- LaAlO3 [Imma], +2.4% biaxial strain in the (001) plane: r²SCAN cell parameter a 5.484 Å, b-axis lattice constant 7.747 Å, unit cell dimension c 5.307 Å, volumetric mass density 6.301 g cm⁻³, mean nearest-neighbour distance 2.032 Å, shortest center-to-vertex distance in the O coordination polyhedron 1.915 Å; vs experimental value: unstrained LaAlO3 (pseudocubic perovskite, R-3c): density 6.51 g/cm³ (single crystal, 298 K)
- Y3Sc5N8 [Cmm2]: LDA cell parameter a 6.475 Å, b-axis lattice constant 9.200 Å, unit cell dimension c 6.497 Å, volumetric mass density 5.179 g cm⁻³, mean nearest-neighbour distance 2.247 Å
- InAlN2 [Pmn21], +3% biaxial strain in the (001) plane: GGA-PBE cell parameter a 3.422 Å, b-axis lattice constant 6.076 Å, unit cell dimension c 5.219 Å, volumetric mass density 5.197 g cm⁻³, mean nearest-neighbour distance 1.988 Å, shortest center-to-vertex distance in the In coordination polyhedron 2.179 Å
- Ba2SmCu3O7 [Pmmm], +1.2% biaxial strain in the (001) plane: GGA-PBEsol cell parameter a 3.849 Å, b-axis lattice constant 3.922 Å, unit cell dimension c 11.41 Å, volumetric mass density 7.013 g cm⁻³, mean nearest-neighbour distance 2.089 Å, shortest center-to-vertex distance in the Ba coordination polyhedron 2.755 Å; vs experimental value: Ba2SmCu3O7 (Pmmm): a = 3.85, b = 3.906, c = 11.734 Å (diffraction, on the paper's own axes)
- B6N5P [Cm], -2% biaxial strain in the (010) plane: r²SCAN cell parameter a 9.791 Å, b-axis lattice constant 2.670 Å, unit cell dimension c 6.292 Å, volumetric mass density 3.487 g cm⁻³, mean nearest-neighbour distance 1.578 Å, shortest center-to-vertex distance in the P coordination polyhedron 1.775 Å
- CsOs2O6 [Fd-3m], at 12 GPa: r²SCAN cell parameter a 9.916 Å, volumetric mass density 8.303 g cm⁻³, mean nearest-neighbour distance 2.007 Å, shortest center-to-vertex distance in the Os coordination polyhedron 1.877 Å, distance from Os to its farthest first-shell neighbor 1.877 Å, change in cell volume -6.775 %; vs experimental value: CsOs2O6 (β-pyrochlore, Fd-3m) at ambient pressure: a = 10.149 Å
- ordered InSe0.5S0.5 [P-6m2], +0.8% biaxial strain in the (0001) plane: PBE+D3(BJ) cell parameter a 3.976 Å, unit cell dimension c 16.33 Å, volumetric mass density 5.061 g cm⁻³, mean nearest-neighbour distance 2.599 Å, shortest center-to-vertex distance in the In coordination polyhedron 2.555 Å, distance from In to its farthest first-shell neighbor 2.793 Å
- Pt3NiAl4 [R3]: GGA-PBEsol cell parameter a 6.818 Å, unit cell dimension c 8.321 Å, volumetric mass density 11.18 g cm⁻³, mean nearest-neighbour distance 2.510 Å
- TaNb3C2N2 [Cm], -1% uniaxial strain along [010]: LDA cell parameter a 10.77 Å, b-axis lattice constant 3.571 Å, unit cell dimension c 6.350 Å, volumetric mass density 8.602 g cm⁻³, mean nearest-neighbour distance 2.076 Å, shortest center-to-vertex distance in the C coordination polyhedron 2.098 Å
- Cd2ZnS2Se [P3m1], +1.2% uniaxial strain along [11-20]: GGA-PBE cell parameter a 4.142 Å, unit cell dimension c 10.15 Å, volumetric mass density 4.731 g cm⁻³, mean nearest-neighbour distance 2.483 Å, shortest center-to-vertex distance in the Zn coordination polyhedron 2.351 Å, distance from Zn to its farthest first-shell neighbor 2.530 Å
- L11 PtCu [R-3m]: GGA-PBE cell parameter a 2.734 Å, unit cell dimension c 12.98 Å, volumetric mass density 15.34 g cm⁻³, mean nearest-neighbour distance 2.678 Å; vs experimental value: a = 2.7, c = 12.9 Å (L1_1 (rhombohedral, ordered)); PtCu (rhombohedral mineral, R-3m): density 15.63 g/cm³ (calculated from X-ray cell)
- Ga3AlN4 [Amm2], at 1.5 GPa: GGA-PBEsol cell parameter a 3.152 Å, b-axis lattice constant 6.302 Å, unit cell dimension c 8.904 Å, volumetric mass density 5.486 g cm⁻³, mean nearest-neighbour distance 1.913 Å, N-site bond length averaged over the 4 nearest neighbours 1.929 Å
- TiMoN2 [P-6m2]: GGA-PBE cell parameter a 2.868 Å, unit cell dimension c 5.582 Å, volumetric mass density 7.173 g cm⁻³, mean nearest-neighbour distance 2.156 Å
- ordered Sc0.75In0.25N [R-3m], -3% biaxial strain in the (0001) plane: GGA-PBEsol cell parameter a 3.111 Å, unit cell dimension c 31.58 Å, volumetric mass density 5.755 g cm⁻³, mean nearest-neighbour distance 2.213 Å, shortest center-to-vertex distance in the In coordination polyhedron 2.274 Å, distance from In to its farthest first-shell neighbor 2.274 Å
- HfSnS4, ultrathin sheet: GGA-PBE cell parameter a 3.664 Å, b-axis lattice constant 6.440 Å, mean nearest-neighbour distance 2.565 Å, thickness t measured between outermost atomic centres 2.927 Å
- GeC [R-3m], at 6 GPa: PBE+D3(BJ) (remark: doubtful) cell parameter a 3.210 Å, unit cell dimension c 18.07 Å, mean nearest-neighbour distance 1.853 Å, shortest center-to-vertex distance in the Ge coordination polyhedron 1.853 Å, distance from Ge to its farthest first-shell neighbor 1.853 Å